Calculated properties

NbSTe in P3m1, #156 by r²SCAN+rVV10 (remark: without LO-TO splitting) => highest-frequency Γ mode without LO–TO splitting 342 cm⁻¹
Pt5GaP in P4/mmm, #123, -3% uniaxial deformation along [110] by HSE06 (remark: without LO-TO splitting) => highest-frequency Γ mode without LO–TO splitting 377 cm⁻¹
Y2Ga2AlAs5 in R3m, #160 by PET-MAD-S 1.6 (machine-learned potential) (remark: without LO-TO splitting) => highest-frequency Γ mode without LO–TO splitting 361 cm⁻¹
L12 MnNi3 in Pm-3m, #221, +2% strain along the [001] axis, no transverse cell relaxation by r2SCAN (remark: without LO-TO splitting) => highest-frequency Γ mode without LO–TO splitting 289 cm⁻¹
Mg2Cu3S4Te in R3m, +3% uniaxial strain along [0001], other dimensions held by PBEsol (remark: without LO-TO splitting) => highest-frequency Γ mode without LO–TO splitting 389 cm⁻¹
Ti2ZrNi4Sb4 in I-42m, #121, [100], [001] shear strain component = +3% by r2SCAN (remark: without LO-TO splitting) => highest-frequency Γ mode without LO–TO splitting 274 cm⁻¹
WNbMoAl in P4mm, #99 by MACE-MPA-0 (machine-learned potential) (remark: without LO-TO splitting) => highest-frequency Γ mode without LO–TO splitting 295 cm⁻¹
MgRhAgGa in F-43m by PET-OMAD-S (machine-learned potential) (remark: without LO-TO splitting) => highest-frequency Γ mode without LO–TO splitting 285 cm⁻¹
AgPtSb in F-43m, #216 by PBEsol (remark: without LO-TO splitting) => highest-frequency Γ mode without LO–TO splitting 160 cm⁻¹
ZrHf2SSe5 in P3m1, #156, at p = 1 GPa by rVV10 (remark: without LO-TO splitting) => highest-frequency Γ mode without LO–TO splitting 305 cm⁻¹
SrPtGe3 in I4mm, #107 by optB88-vdW (remark: without LO-TO splitting) => highest-frequency Γ mode without LO–TO splitting 206 cm⁻¹
In2Ga6Se7S in P3m1, #156, +1% (0001) biaxial strain by HSE06+D3(BJ) (remark: without LO-TO splitting) => highest-frequency Γ mode without LO–TO splitting 323 cm⁻¹
Rh5Ni in P4/mmm, +2% uniaxial strain along [001] by HSE06 (remark: without LO-TO splitting) => highest-frequency Γ mode without LO–TO splitting 262 cm⁻¹
MgCuO2 in P4/mmm, #123 by PBEsol+D4 (remark: without LO-TO splitting) => highest-frequency Γ mode without LO–TO splitting 718 cm⁻¹
LiNbF6 (lithium hexafluoroniobate) in Fm-3m, #225 by SevenNet-l3i5+D3(BJ) (machine-learned potential) (remark: without LO-TO splitting) => highest-frequency Γ mode without LO–TO splitting 677 cm⁻¹
Be2SeTe in I-42d by PBEsol (remark: without LO-TO splitting) => highest-frequency Γ mode without LO–TO splitting 572 cm⁻¹
Pb2HfTiO6 in R3 by MACE-MPA-0 (machine-learned potential) (remark: doubtful: it relaxed to a cell whose proportions differ from the given one's by over 8%; without LO-TO splitting) => highest-frequency Γ mode without LO–TO splitting 621 cm⁻¹
TiV3O6 in R3, #146 by r2SCAN (remark: without LO-TO splitting) => highest-frequency Γ mode without LO–TO splitting 577 cm⁻¹
ScRhZn4 in F-43m, #216 by SevenNet-0 (machine-learned potential) (remark: without LO-TO splitting) => highest-frequency Γ mode without LO–TO splitting 331 cm⁻¹
2H-copper aluminum dioxide in P63/mmc, #194, at p = 12 GPa by r2SCAN (remark: without LO-TO splitting) => highest-frequency Γ mode without LO–TO splitting 915 cm⁻¹; vs measured: CuAlO2 (rhombohedral delafossite, R-3m) at ambient pressure: highest zone-centre phonon 767.2 cm⁻¹ (Raman spectroscopy)
Cd4SeTe3 in Pm, #6, under biaxial strain of -1.5% in the (001) plane, other dimensions fixed by HSE06 (remark: without LO-TO splitting) => highest-frequency Γ mode without LO–TO splitting 180 cm⁻¹
YCu4Al in F-43m by PBEsol (remark: without LO-TO splitting) => highest-frequency Γ mode without LO–TO splitting 301 cm⁻¹
LaAuGe2 in R-3m, #166 by r2SCAN (remark: without LO-TO splitting) => highest-frequency Γ mode without LO–TO splitting 182 cm⁻¹
Al4N3P in P-43m, #215, at p = 16 GPa by r2SCAN (remark: without LO-TO splitting) => highest-frequency Γ mode without LO–TO splitting 659 cm⁻¹
SnGe2Pb2 in Imm2, #44 by r2SCAN (remark: without LO-TO splitting) => highest-frequency Γ mode without LO–TO splitting 229 cm⁻¹
TiTa2Si2C5 in P3m1, #156 by HSE06 (remark: without LO-TO splitting) => highest-frequency Γ mode without LO–TO splitting 818 cm⁻¹
ZrW2S5Se in Cm, #8, +2.25% (001) biaxial strain by rVV10 (remark: without LO-TO splitting) => highest-frequency Γ mode without LO–TO splitting 398 cm⁻¹
NaLiSc2Se4 in I-4, #82 by PBEsol (remark: without LO-TO splitting) => highest-frequency Γ mode without LO–TO splitting 289 cm⁻¹
SnSb2O6 in C2/c, #15 by PBEsol (remark: doubtful: differences from other cells or methods may come from unequal k-meshes, smearings or other settings; without LO-TO splitting) => highest-frequency Γ mode without LO–TO splitting 767 cm⁻¹
chalcopyrite silver gallium disulfide in I-42d, #122, +0.75% uniaxial deformation along [001] by WC (remark: without LO-TO splitting) => highest-frequency Γ mode without LO–TO splitting 353 cm⁻¹; vs measured: unstrained AgGaS2 (I-42d): highest zone-centre phonon 368 cm⁻¹ (a transverse E mode)
GeS2 (germanium disulphide) in P63mc, #186, same cell size and shape as TiS2 by r²SCAN+D3(BJ) (remark: without LO-TO splitting) => highest-frequency Γ mode without LO–TO splitting 417 cm⁻¹
SnGe3Si6 in I-4m2 by LDA (remark: without LO-TO splitting) => highest-frequency Γ mode without LO–TO splitting 477 cm⁻¹